1. Ta10MoW (C2/m): TM DOS within ~0.4 eV of E_F 1.132 states/eV per atom
2. Fe₂Nb₉Ru (C2/m, no. 12), +2% (001) biaxial strain, out-of-plane dimension fixed: HSE06 hybrid DFT DOS within ~0.4 eV of E_F 0.499 states/eV per atom, strain energy 18.39 meV per atom, mean in-plane stress σ_∥ (positive = tensile) 8.671 GPa
3. GaSnY₆Zn₄ (C2/m, no. 12): BEEF-vdW DOS within ~0.4 eV of E_F 0.723 states/eV per atom
4. AgAuHf₈Rh₂ (I4/mmm, no. 139), biaxially strained by -3% in the (110) plane: HSE06 hybrid DFT DOS within ~0.4 eV of E_F 0.434 states/eV per atom, strain energy 24.94 meV per atom, mean in-plane stress σ_∥ (positive = tensile) -6.871 GPa
5. AlCo₂Ge₅Ni₄ (I4/mmm, no. 139): HSE06 hybrid DFT DOS within ~0.4 eV of E_F 0.264 states/eV per atom, spin polarisation near the Fermi level 3.60 %, maximum atom-resolved spin moment 1.251 Bohr magnetons
6. AlB2-type B₂Mn: r2SCAN+SOC DOS within ~0.4 eV of E_F 0.143 states/eV per atom, maximum atom-resolved spin moment 3.037 Bohr magnetons, maximum absolute m_orb over all atomic sites 0.005 Bohr magnetons; vs experiment: ordered moment 2.6 μB (for Mn, 77 K)
7. Bi₇Hg₄Sb (P3m1, no. 156): mBEEF DOS within ~0.4 eV of E_F 0.327 states/eV per atom, alloy formation enthalpy from the P3̄m1 parent compounds HgSb₂ and HgBi₂ 0.710 meV per atom
8. BiCs₄N₄Sb₃ (Cm, no. 8): r2SCAN meta-GGA DOS within ~0.4 eV of E_F 0.605 states/eV per atom, frequency of the highest optical mode at Γ in the computed cell 2035 cm-1, alloy formation enthalpy from the C2/m parent compounds CsBiN and CsSbN -0.722 meV per atom
9. antiperovskite Mn3SnN (Pm-3m): DFT-LDA DOS within ~0.4 eV of E_F 1.464 states/eV per atom, spin polarisation near the Fermi level -12.02 %, maximum atom-resolved spin moment 2.364 Bohr magnetons; vs experiment: ordered moment 2.5 μB (powder, for Mn, 250 K, neutron diffraction)
10. Nb2C (P-3m1): HISS DOS within ~0.4 eV of E_F 0.241 states/eV per atom
11. AlMo₃V₆Zn₂ (Immm, no. 71): BEEF-vdW DOS within ~0.4 eV of E_F 1.074 states/eV per atom, alloy formation enthalpy from the Fm3̄m parent compounds V₂MoAl and V₂MoZn -0.936 meV per atom
12. AgNb₈Pd₃ (C2/m, no. 12): r2SCAN meta-GGA DOS within ~0.4 eV of E_F 0.688 states/eV per atom, frequency of the highest optical mode at Γ in the computed cell 245.5 cm-1, alloy formation enthalpy from the Fmmm parent compounds Nb₂Pd and Nb₂Ag -0.487 meV per atom